First-principles data

compound & space group & case & method & result & lab value \\
\hline
Co2B & I4/mcm & +1% [110] uniaxial strain & PET-OMat-S (machine-learned potential) & volume 8.7 Å3/atom & unstrained Co2B (I4/mcm): volume 8.85 Å³/atom (diffraction) \\
CsScH2P2O8 & P21/c & +1.5% [100] uniaxial strain & PBEsol & lowest ω_opt(Γ) (< 0 if imaginary) 33.42 1/cm; ε_∞ (isotropic average) 2.920; orientationally averaged refractive index in the long-wavelength limit 1.709 & - \\
ordered PbZnSe0.5Te1.5 & P-4m2 & under an applied pressure of 3 GPa & PBEsol & computed band gap 0.00 eV & - \\
MgBi2O6 & P42/mnm & (001) plane strained biaxially by +2% & r²SCAN & perpendicular strain ε_⊥ along the (001) normal -1.211 % & - \\
Sr2AuPd3Ga4 & P-4m2 & - & r²SCAN & computed band gap 0.00 eV & - \\
spinel ZnGa2O4 & Fd-3m & - & HSE06 & computed smallest direct gap 4.547 eV; harmonic mean of the directional hole effective masses 1.489 m0 & - \\
RbNiO6I & P312 & - & DD-RSH-CAM & computed smallest direct gap 4.732 eV; median of the optical transition energies 8.482 eV & - \\
Al3Sc2In2N7 & I4/mmm & - & HSE06 & computed band gap 1.70 eV & - \\
ordered Mg1.5Zn1.5P2 & P-43m & - & PBEsol & effective mass of electrons 0.57 m0 & - \\
La12PdAuIn4 & P-62m & -2.25% biaxial (0001) strain at constant perpendicular cell length & r²SCAN & average nearest-neighbor distance ⟨d_NN⟩ 3.192 Å; minimum distance from In to its nearest neighbors 3.350 Å; distance from In to its farthest first-shell neighbor 3.669 Å & - \\
SiSe & Cmc21 & - & BEEF-vdW & volume 26.9 Å3/atom & - \\
Sb2O2Se & Immm & under an applied pressure of 0.5 GPa & r²SCAN & DOS within ~0.2 eV of E_F 0.048 states/eV per atom & - \\